DFT results

cubic Cs2LiFeCl6 in Fm-3m, No. 225
functional: evGW+BSE
remark: not the ground state
lowest direct exciton binding energy: 1.653 eV
energy of the first bright exciton: 4.880 eV
index of refraction n at a wavelength of 589 nm accounting for electron-hole attraction: 1.712

triclinic ordered ZnSi0.75Ge0.25O3 in P-1, No. 2, at 5 GPa
functional: rigid-ion Morse (force field)
volume: 8.6 Å³/atom

monoclinic BeZnTe2 in Pm, No. 6
functional: PET-MAD-S 1.6+D3(BJ) (machine-learned potential)
volume: 25.1 Å³/atom

orthorhombic FeCo3Ni in Pmm2, No. 25, on the lattice of IrCo3Ni
functional: PBEsol
average distance from each atom to its closest neighbor: 2.463 angstrom
average distance from the Fe site to its 12 nearest neighbors: 2.522 angstrom

orthorhombic ordered TiNBr0.5I0.5 in Pmm2, No. 25
functional: HSE06+D3(BJ)
calculated energy band gap: 0.69 eV

cubic LiZrPdIn in P-43m, No. 215
functional: r²SCAN
density of states N(E) averaged over approximately EF ± 0.4 eV: 0.290 states/eV per atom

rhombohedral Pb4CdSe3Te2 in R-3m, No. 166
functional: HSE06
crystal density: 7.951 g/cm³
average distance from each atom to its closest neighbor: 3.067 angstrom
length of lattice vector a: 4.391 angstrom
lattice parameter c: 53.78 angstrom
average distance from the Cd site to its 6 nearest neighbors: 2.931 angstrom

orthorhombic IrCu2Al4 in Cmmm, No. 65
functional: MACE-MPA-0 (machine-learned potential)
E_form: -0.47 eV per atom

monoclinic C7H5IO2 in P2_1, No. 4
functional: MS-PBEl
calculated energy band gap: 2.54 eV

tetragonal Ba2GaNbO6 in P4/mmm, No. 123, -0.8% uniaxial strain along [100]
functional: HSE06
calculated energy band gap: 2.09 eV

orthorhombic MgAgZn2Se4 in Ama2, No. 40
functional: r2SCAN+SOC
remark: doubtful: it includes the strain energy of another functional's geometry
E_form: -0.73 eV per atom

tetragonal ScVIr6 in P4/mmm, No. 123, +0.75% shear strain between [100] and [001]
functional: r²SCAN
calculated energy band gap: 0.00 eV

rhombohedral Cr2Te3 in R-3, No. 148, on the lattice of Ti2Te3
functional: HSE06
net spin moment: 1.21 Bohr magnetons per atom
experiment: unstrained Cr2Te3 (P-31c): net moment 0.8 μB/atom (from magnetisation measurements)

VTiSe3Te in Cm
functional: HSE06+D3(BJ)
calculated energy band gap: 0.00 eV

tetragonal ordered In0.8Ga0.2P in I-4, No. 82
functional: LDA
E_form: -0.26 eV per atom

tetragonal ordered InP0.5Sb0.5 in P-4m2, No. 115, at 6 GPa
functional: r²SCAN
calculated energy band gap: 0.00 eV

trigonal RuRh3Co2 in P3m1, No. 156
functional: LDA
remark: doubtful: it includes the strain energy of another functional's geometry
E_form: 0.12 eV per atom

tetragonal ordered Mg0.25Cd0.75Te in I-42m, No. 121, -0.75% biaxial strain in the (110) plane
functional: r²SCAN
CBM effective mass: 0.13 m_0

orthorhombic CoNiAgCu in Pmm2, No. 25, +1% uniaxial strain along [001], other dimensions held
functional: r²SCAN
net spin moment: 0.64 Bohr magnetons per atom

triclinic C6H14N4O4Se2 in P-1, No. 2
functional: r2SCAN+D3(BJ)-ATM
E_form: -0.41 eV per atom

monoclinic Mg2CdCl6 in C2/m, No. 12
functional: PET-OMat-S+D3(BJ) (machine-learned potential)
softest optical mode frequency at q = 0 (negative if unstable): 52.54 cm⁻¹

rhombohedral Au4SrAs2 in R-3m, No. 166
functional: mBEEF
volume: 20.9 Å³/atom

C2H4P4 in Cc, at 3 GPa
functional: HSEsol
calculated energy band gap: 1.60 eV

HfPbSi2O8 in P3
functional: HSE06@PBE
calculated energy band gap: 3.57 eV